Calculated properties

cubic GeO₂ in P2₁3; PBEsol; calculated bandgap energy: 3.29 eV; vs experimental value: GeO2 (rutile, P42/mnm): band gap = 4.68 eV (10 K, optical absorption)
cubic Na₆Se₂O₈FCl in Fm-3m; HSE06; calculated bandgap energy: 5.83 eV
MgCdTe2 in P3m1, +3% shear strain between [1-100] and [0001]; HSE06@PBE; calculated bandgap energy: 1.93 eV
tetragonal ordered BaZr₀.₅Ti₀.₅O₃ in P4/mmm, uniaxial strain ∥ [110]: +1.5%; r2SCANh; calculated bandgap energy: 2.93 eV; vs experimental value: unstrained BaZr0.5Ti0.5O3 (alloy, Pm-3m): band gap = 3.3 eV (diffuse reflectance)
Sr2PbTi3O9 in P4/mmm; r²SCAN; calculated bandgap energy: 2.28 eV
cubic AuSn₂ in Fm-3m, constrained to the AuGa₂ lattice; LDA; calculated bandgap energy: 0.00 eV; vs experimental value: unstrained AuSn2 (Pbca): band gap = 0 eV (a metal, no gap)
orthorhombic AsNbO₄ in Pnna; HSE06@PBE; calculated bandgap energy: 4.12 eV
SiO2 in P6422, +4.5% biaxial strain in the (0001) plane, other dimensions held; PBE0@PBE; calculated bandgap energy: 7.58 eV; vs experimental value: unstrained SiO2 (amorphous, fused silica): band gap = 8.9 eV
trigonal Cd₆S₃SeTe₂ in P3m1; PBEsol (remark: doubtful: so small a gap may close between the k-points); calculated bandgap energy: 0.02 eV
rhombohedral ordered InGa₀.₅Al₀.₅O₃ in R3, biaxially strained by +1.5% in the (10-10) plane; HSE03; calculated bandgap energy: 3.37 eV
Sr2HfSnO6 in P4/mmm; HSE06@PBE; calculated bandgap energy: 4.48 eV
CrNiSe2 in P-3m1, +1.6% uniaxial strain along [1-100], other dimensions held; HSEsol; calculated bandgap energy: 0.00 eV
hexagonal RbF in P6₃/mmc; GW (G0W0 from PBE); calculated bandgap energy: 8.23 eV; vs experimental value: RbF (Fm-3m): band gap = 10.4 eV
cubic MgCNi₃ in Pm-3m, at p = 6 GPa; PBEsol; calculated bandgap energy: 0.00 eV; vs experimental value: MgCNi3 (perovskite, Pm-3m) at ambient pressure: band gap = 0 eV (a metal, no gap)
Sn2Ge2Se3Te in Pm; HSE06; calculated bandgap energy: 0.84 eV
InP, biaxially strained by -1% in the (001) plane; HSE06; calculated bandgap energy: 1.36 eV; vs experimental value: unstrained InP (cubic (-43m), F-43m): band gap = 1.35 eV